DFT results

r2SCAN run on rhombohedral BaCa₆O(PO₄)₄ (R3̄m) finished: cell volume per atom = 13.0 A^3/atom [expt.: BaCa6O(PO4)4 (C2/m): volume 13.06 Å³/atom (294 K, diffraction)]
r²SCAN+rVV10 run on monoclinic Bi₃Sb₂ (Cm) finished: cell volume per atom = 33.7 A^3/atom
r2SCAN run on hexagonal Ta₄InSnC₂ (P6̄m2) finished: cell volume per atom = 15.6 A^3/atom
r²SCAN+rVV10 run on Rb2NaCu2Cl6 (C2/m) finished: cell volume per atom = 26.9 A^3/atom
r2SCAN run on tetragonal LaPd₂Al₄Si (P4/nmm) finished: cell volume per atom = 18.5 A^3/atom
r2SCAN run on tetragonal YCo₂Si₂ (I4/mmm) finished: cell volume per atom = 14.4 A^3/atom
r2SCAN run on trigonal Li₂Zr(PO₄)₂ (P3̄) finished: cell volume per atom = 12.0 A^3/atom
r2SCAN run on trigonal CaRhF₆ (P312) finished: cell volume per atom = 14.3 A^3/atom
r2SCAN run on orthorhombic Fe₃Ni₄Pt (Pmma) finished: cell volume per atom = 11.7 A^3/atom
r²SCAN+rVV10 run on Al(NH3)2I3 (C2/m) finished: cell volume per atom = 17.1 A^3/atom
r2SCAN run on tetragonal ordered Rb₀.₇₅Na₀.₂₅F (I4/mmm) finished: cell volume per atom = 20.2 A^3/atom
r2SCAN run on hexagonal Zr₃Rh₂PtZn₃ (P6̄2m) finished: cell volume per atom = 17.0 A^3/atom